Computed values

## Hf2Au2InGa in R3m, 1 + 1 superlattice
LDA results
cell volume per atom: 20.2 Å3/atom

## RbAuC<sub>2</sub> in P4<sub>2</sub>/mmc, #131
HSE06 results
heat of formation: 0.17 eV atom⁻¹

## Y6Ga2CN in P4/mmm, 1 + 1 superlattice
rSCAN results
DOS near E<sub>F</sub> (about ±0.4 eV): 0.300 states/eV per atom

## BiSbNb<sub>2</sub>O<sub>8</sub> in Cm, #8, 1/1 superlattice
HSE06 results
calculated energy band gap: 3.19 eV

## SrC2 in C2/m
rMS-RPBEl results
cell volume per atom: 20.3 Å3/atom
experimental value: SrC2 (I4/mmm): volume = 19.09 Å³/atom (diffraction)

## Ti<sub>2</sub>CO in P4/mmm, #123
LDA results
DOS near E<sub>F</sub> (about ±0.4 eV): 0.464 states/eV per atom

## HfMn2Co2Zn in Imm2, 1 + 1 superlattice
r2SCAN results
remark: not the ground state; doubtful: it relaxed to a cell whose proportions differ from the given one's by over 8%
magnetic moment: 1.40 μB/atom

## Hf<sub>2</sub>CoNi in P2<sub>1</sub>/m, #11
r2SCAN results
DOS near E<sub>F</sub> (about ±0.4 eV): 0.711 states/eV per atom